When tetragonal CaTiO3 (space group I4/mcm) is calculated with hybrid DFT (HSE06), the computed least direct gap is 3.86 eV and the computed band gap with spin-orbit coupling is 3.83 eV. As measured, CaTiO3 (Pnma) has a band gap of 3.5 eV (approximate value). As measured, CaTiO3 (orthorhombic perovskite, Pnma) has a smallest direct gap of 3.5 eV (Gamma-Gamma, approximate).
We ran hybrid DFT (HSE06) on SmCu2O4 (space group C2/c) (remark: 4f levels left out) and found that its computed least direct gap is 1.89 eV.
We ran hybrid DFT (HSE06) on AcHgIO6 (space group P312) and found that its computed least direct gap is 3.22 eV, its computed band gap with spin-orbit coupling is 3.05 eV and its computed least direct gap with spin-orbit coupling is 3.15 eV.
When CaHfTeO₆ (space group P3̄1c) is calculated with hybrid DFT (HSE06), the computed least direct gap is 5.06 eV, the computed band gap with spin-orbit coupling is 4.99 eV and the computed least direct gap with spin-orbit coupling is 5.04 eV.
We ran hybrid DFT (HSE06) on strontium carbonate (space group P2₁/m) and found that its computed least direct gap is 6.68 eV and its computed band gap with spin-orbit coupling is 6.52 eV.
When BaAs₂O₆ (space group P3̄1m) is calculated with hybrid DFT (HSE06), the computed least direct gap is 5.75 eV and the computed band gap with spin-orbit coupling is 5.46 eV.
We ran hybrid DFT (HSE06) on BaMn₂Sb₂ (space group I4/mmm) and found that its computed least direct gap is 1.08 eV and its computed band gap with spin-orbit coupling is 0.72 eV. As measured, it has a band gap of 0.41 eV (tetragonal ThCr2Si2-type, four-probe electrical resistivity).
When C₅H₆N₂O₄ (space group C2/c) is calculated with hybrid DFT (HSE06), the computed least direct gap is 4.85 eV and the computed band gap with spin-orbit coupling is 4.85 eV.
We ran hybrid DFT (HSE06) on Pb₂Np₃S₈ (space group C2/m) and found that its computed least direct gap is 1.93 eV.
When SrAs (space group P6̄m2) is calculated with r²SCAN+rVV10, the computed least direct gap is 1.02 eV.
We ran hybrid DFT (HSE06) on Li₂CdNpF₈ (space group I4̄) and found that its computed least direct gap is 3.97 eV.
When CoOF₃ (space group C2/m) is calculated with hybrid DFT (HSE06), the computed least direct gap is 2.82 eV.
When KIn4Br5 (space group I4/m) is calculated with hybrid DFT (HSE06), the computed least direct gap is 2.21 eV and the computed band gap with spin-orbit coupling is 2.18 eV.
When KAsP₂O₈ (space group R3̄) is calculated with hybrid DFT (HSE06), the computed least direct gap is 5.66 eV and the computed band gap with spin-orbit coupling is 5.49 eV.
When SrMnOS (space group Pnma) is calculated with hybrid DFT (HSE06), the computed least direct gap is 3.67 eV.
We ran hybrid DFT (HSE06) on Fe5O2F8 (space group P21) and found that its computed least direct gap is 1.37 eV.
When Li₇SbO₆ (space group P1) is calculated with hybrid DFT (HSE06), the computed least direct gap is 5.67 eV, the computed band gap with spin-orbit coupling is 5.63 eV and the computed least direct gap with spin-orbit coupling is 5.67 eV.
When Ca₂Te₃O₈ (space group P1̄) is calculated with hybrid DFT (HSE06), the computed least direct gap is 4.38 eV, the computed band gap with spin-orbit coupling is 4.32 eV and the computed least direct gap with spin-orbit coupling is 4.36 eV.
When TaTl₃Po₄ (space group I4̄3m) is calculated with hybrid DFT (HSE06), the computed least direct gap is 1.68 eV, the computed band gap with spin-orbit coupling is 0.88 eV and the computed least direct gap with spin-orbit coupling is 0.99 eV.
We ran hybrid DFT (HSE06) on BiMg₂InO₆ (space group R3) and found that its computed least direct gap is 2.66 eV, its computed band gap with spin-orbit coupling is 2.62 eV and its computed least direct gap with spin-orbit coupling is 2.68 eV.
We ran hybrid DFT (HSE06) on DyBi₂O₄Cl (space group P4/mmm) (remark: 4f levels left out) and found that its computed least direct gap is 2.77 eV, its computed band gap with spin-orbit coupling is 2.25 eV and its computed least direct gap with spin-orbit coupling is 2.62 eV.
We ran hybrid DFT (HSE06) on Sr₃GaN₃ (space group R3m) and found that its computed least direct gap is 1.98 eV and its computed band gap with spin-orbit coupling is 1.92 eV.
When LaPO4 (space group Cmcm) is calculated with DFT (r2SCAN), the computed least direct gap is 5.46 eV. As measured, LaPO4 (P21/c) has an optical gap of 8.0 eV (host exciton creation energy near 10 K).
When K₃Y₃MnS₈ (space group R3̄m) is calculated with hybrid DFT (HSE06), the computed least direct gap is 1.36 eV.